formula & symmetry & case & experiment & functional & remark & result \\
\hline
As4Se4BrClI2 & - & sheet, +0.75% uniaxial strain along a shortest lattice vector & - & PBE & - & hole mass (harmonic mean over directions) 1.035 m_e \\
monoclinic InGa$_2$Al$_3$As$_6$ & Cm & - & - & PBEsol & - & mean electron effective mass 0.06 m_e \\
trigonal ordered Sc$_{0.25}$Ga$_{0.25}$Al$_{0.5}$N & P3m1 & - & - & LDA & doubtful & hole mass (harmonic mean over directions) 0.702 m_e \\
ideal β-cristobalite GeO$_2$ & - & - & GeO2 (amorphous): bulk modulus 24 GPa (adiabatic) & PBE & - & bulk modulus 109 GPa \\
rhombohedral LiSbO$_2$ & R-3m & - & - & LDA & - & calculated band gap 0.49 eV \\
Ag2ZnSiH8 & P3m1 & on the lattice of Ag2ZnGeH8 & - & LDA & - & density of states within about 0.4 eV of the Fermi level 0.131 states/eV per atom \\
tetragonal PdPt$_3$ & P4/mmm & fixed PdNi$_3$ cell & - & PBEsol & - & resistivity times mean free path, ρλ (in the basal plane) 3.319 10⁻¹⁶ Ω m²; resistivity times mean free path, ρλ (along c) 3.367 10⁻¹⁶ Ω m² \\
monoclinic Nb$_4$Co$_7$Cu & P2/m & +1% uniaxial deformation along [001] & - & PBE & - & lattice constant a 4.734 Å; lattice constant b 4.779 Å; lattice constant c 6.813 Å; density 9.134 g/cm³; mean distance to the nearest neighbour 2.492 Å; shortest distance from Nb to its first shell of neighbours 2.752 Å \\
trigonal CaTiO$_2$S & P3m1 & - & - & HSE06 & - & calculated smallest direct gap 3.018 eV \\
AgMnSi & F-43m & - & - & PBE & - & lowest optical phonon at the zone centre (negative if imaginary) 182.5 cm⁻¹ \\
orthorhombic Ni$_4$As$_3$Bi & Pmm2 & -1.5% uniaxial deformation along [100] & - & r2SCAN & - & calculated band gap 0.00 eV \\
HfGeS3Se & P3m1 & - & - & PET-MAD-S 1.6+D3(BJ) (machine-learned potential) & - & bulk modulus 36 GPa \\
CoPtNi6 & Fm-3m & - & - & PBEsol & - & net magnetic moment 0.74 μB/atom \\
rhombohedral InAlO$_3$ & R3m & -0.8% uniaxial deformation along [0001] & - & SevenNet-l3i5+D3(BJ) (machine-learned potential) & - & energy relative to the unstrained cell 0.530 meV/atom; uniaxial stress, positive in tension -1.910 GPa \\
cubic LaFeO$_3$ & - & - & LaFeO3 (Pnma): volume 12.10 Å³/atom (50 K, diffraction) & PBE & - & volume 11.6 Å³/atom \\
monoclinic Y$_2$TaSbO$_8$ & Cm & - & - & LDA & - & calculated band gap 2.92 eV \\